First-principles data

crystal, symmetry, case, method, remark, result, measured
ordered W0.75Mo0.25S0.25Se1.75, "P3m1, #156", under biaxial strain of +2% in the (0001) plane, DFT-LDA, -, m_e* 0.44 m_e, -
LuAlLa2O6, "Pm, #6", -, GGA-PBE, -, mass density 6.289 g/cm³; average distance from each atom to its closest neighbor 2.026 angstrom; unit cell dimension a 5.649 angstrom; b 3.932 angstrom; lattice constant c 7.395 angstrom; conventional unit cell angle β 112.2 degrees, -
NaGaSSe, -, sheet, GGA-PBE, doubtful, work function φ 5.87 eV, -
ordered Ge0.2Sn0.8S0.4Te0.6, "I4mm, #107", at a pressure of 1 GPa, r2SCAN meta-GGA, doubtful: the gap is so narrow that the bands may be crossed or inverted, calculated bandgap 0.03 eV, -
ordered W0.375Mo0.625N, "P-6m2, #187", -, PET-MAD-S 1.6 (machine-learned potential), -, volume per atom 10.0 Å³/atom, -
Co3Cu, "P4/mmm, #123", -, GGA-PBE, -, magnetic moment 1.24 μ_B/atom, -
MoSO6, "Pmn21, #31", at a pressure of 1.5 GPa, rev-vdW-DF2, -, volume per atom 12.9 Å³/atom, MoSO6 (C2/c) at ambient pressure: volume = 14.02 Å³/atom (diffraction)
Cd2AuAg, Fm-3m, -, GGA-PBEsol, -, minimum optical phonon frequency ω_min at the Γ point (imaginary modes negative) 84.94 cm⁻¹, -